Na₃Sr₂TaO₆ (space group No. 12) / DFT-r2SCAN / rms displacement of Ta along the a axis at 298 K: 0.061 angstrom / root-mean-square displacement of tantalum atoms along b at 298 K: 0.063 angstrom / u_rms,∥c(Ta, 298 K): 0.071 angstrom / rms displacement of O along the a axis at 298 K: 0.082 angstrom / root-mean-square displacement of oxygen atoms along b at 298 K: 0.084 angstrom / u_rms,∥c(O, 298 K): 0.086 angstrom
GaAl₃P₄ (space group No. 215), holes in the valence band / PBEsol on HSE06 bands + spin-orbit coupling / highest phonon energy ħω_max: 60 meV
Sr₄SbAsO (space group No. 107) / HSE06 + spin-orbit coupling / thermoelectric power of the undoped crystal at 900 K with density-of-states scattering: -740 μV/K
KNdTe₄ (space group No. 125) / r²SCAN+rVV10 / volume per atom: 34.7 Å³/atom; vs experiment: volume = 34.78 Å³/atom (diffraction)